Simulation summary

At the SCAN level, hexagonal Mg2MoN2Cl [P-6m2] (remark: doubtful) shows a near-Fermi-level density of states (DOS, window half-width ≈ 0.4 eV) of 0.412 states/eV per atom.

According to HSE06@PBE, the (001) facet of tetragonal strontium tungstate (11.8 Å film) has a conduction band minimum below the vacuum level of 2.20 eV.

According to PBE+D3(BJ), a sheet of hexagonal HfSTe [P63mc] (4 layers) has a WF of 5.26 eV.

According to PBE+D3(BJ), monoclinic Bi2O2ClBr [P21/m] has a V/N of 19.8 Å^3/atom.

According to r²SCAN, Si_P (next to 6 Nb) in orthorhombic Ta2Nb2AsP3 [Pmm2] (8.33% Si) has a near-Fermi-level density of states (DOS, window half-width ≈ 0.4 eV) of 0.233 states/eV per atom.

According to HSE06@PBE, orthorhombic Al3PAs2 [Imm2] has a calculated Eg (direct) of 2.295 eV.

At the GGA-PBE level, hexagonal Be (beryllium) [P63/mmc] shows a lattice parameter along the a axis of 2.277 Å, a cell length c of 3.571 Å, a mass per unit volume of 1.866 g cm⁻³, a mean NN distance of 2.217 Å and a closest atom–atom distance of 2.217 Å. In experiments on it, a = 2.286, c = 3.583 Å (hcp, 291 K) and the density is 1.85 g/cm³ (α).

At the GGA-PBE level, the (010) surface of PtCu2 [Immm] (9.2 Å film) shows a WF of 4.99 eV.

According to GGA-PBE, orthorhombic MnS (manganese sulfide) [Cmc21] has a lattice parameter along the a axis of 3.902 Å, a unit-cell edge length b of 6.628 Å and a cell length c of 6.401 Å.

According to PBE+D3(BJ), a sheet of hexagonal BiTeCl (bismuth tellurochloride) [P63mc] (4 layers) has a mean NN distance of 2.973 Å, a thickness excluding van der Waals radii of 22.17 Å and an average interlayer distance d of 6.259 Å.

At the LDA level, orthorhombic CrWB2 [Amm2] shows a V/N of 9.1 Å^3/atom.

According to GGA-PBE, rhombohedral Li2TaNbO6 [R3] has a V/N of 10.9 Å^3/atom.

According to HSE06@PBE, the (100) facet of orthorhombic LiBiSeTe [Pmn21] (4.5 Å film) has a calculated Eg (direct) of 1.817 eV.

At the HSE06@PBE level, trigonal Mg3HgSTe3 [P3m1] shows a calculated Eg of 1.37 eV.

At the GGA-PBEsol level, the (11-20) facet of trigonal Al2PAs [P3m1] (7.9 Å film) shows an E_vac − E_VBM of 5.70 eV.

According to GGA-PBEsol, the (010) surface of Li3Al2GaO6 [C2/m] (12.8 Å film) has a conduction band minimum below the vacuum level of 2.53 eV.

At the HSE level, Ge_Si (q = 0) (site 1 of 2) in monoclinic Si3GeO8 [C2] (24-atom cell) shows a calculated maximum gap around the Fermi energy of 6.207 eV and a calculated energy separation between the highest filled and lowest empty states of 6.207 eV.

According to PW91, C_N (next to 6 In) in cubic YIn3N4 [Pm-3m] (25% C) has a near-Fermi-level density of states (DOS, window half-width ≈ 0.4 eV) of 0.375 states/eV per atom.

At the LDA level, GaAlNAs [P3m1] shows a near-Fermi-level density of states (DOS, window half-width ≈ 0.4 eV) of 0.108 states/eV per atom.

At the r²SCAN0 level, monoclinic ScIn2Al3N6 [Cm] shows a calculated Eg of 3.72 eV.

According to LDA, hexagonal Ti3C2Si [P63/mmc] has a near-Fermi-level density of states (DOS, window half-width ≈ 0.4 eV) of 0.312 states/eV per atom.

At the PBE+D3 level, a sheet of alpha-tin monoxide (4 layers) shows a conduction band minimum below the vacuum level of 3.94 eV. In experiments on SnO (P4/nmm), the electron affinity is 3.8 eV (printed film about 4 nm thick, UPS).

At the GGA-PBEsol level, CsCl-type cesium bromide [Pm-3m] shows a calculated Eg of 4.43 eV. As measured, it has a band gap of 7.3 eV.

According to GGA-PBEsol, the (11-20) surface of MgZn3O4 [P3m1] (4.9 Å film) has a surface energy γ of 1.17 J/m^2.